Measurements on bulk Lu2O3 (Ia-3) find a band gap of 5.5 eV. LDA predicts that the (0001) hexagonal Lu2O3 surface (11.4 Å film) has a calculated minimum direct band gap of 3.677 eV.

rSCAN gives monoclinic Ga5AlP6 [Cm, #8] a calculated minimum direct band gap of 2.211 eV.

Experiment gives bulk PbSe0.5Te0.5 (alloy, Fm-3m) a band gap of 0.3 eV (300 K, optical gap). GGA-PBEsol predicts that the (100) monoclinic Pb2SeTe surface [C2/m, #12] (14.5 Å film) has a calculated minimum direct band gap of 0.495 eV.

HSE predicts that the (11-20) surface of GeSi2 [P3m1] (5.8 Å film, hydrogen-capped) has a calculated minimum direct band gap of 2.155 eV.

HSE06@PBE predicts that the (11-20) rhombohedral Li2NbBiO6 surface [R-3, #148] (5.2 Å film) has a calculated minimum direct band gap of 2.731 eV.

HSEsol gives rhombohedral GeSb2Se4 [R3m, #160] a calculated minimum direct band gap of 0.393 eV.

HSE06@PBE gives a sheet of HfSSe [P3m1] (2 layers) a calculated minimum direct band gap of 2.524 eV.

When bulk LiI (NaCl structure, Fm-3m) is measured, the band gap is 6.1 eV. GGA-PBEsol predicts that the (110) rock-salt LiI surface (8.4 Å film) has a calculated minimum direct band gap of 3.729 eV.